We ran Slack's formula on r²SCAN's elastic constants on Mg2ZnO3 (P-3m1) and found that its lattice thermal conductivity at 300 K from the Slack model is 31.2 W m⁻¹ K⁻¹.
Experiment gives NaF (Fm-3m) a thermal conductivity of 16.5 W/(m K) (300 K). We ran Slack's formula on r²SCAN's elastic constants on the sodium fluoride NaF (P6<sub>3</sub>/mmc) and found that its lattice thermal conductivity at 300 K from the Slack model is 10.7 W m⁻¹ K⁻¹.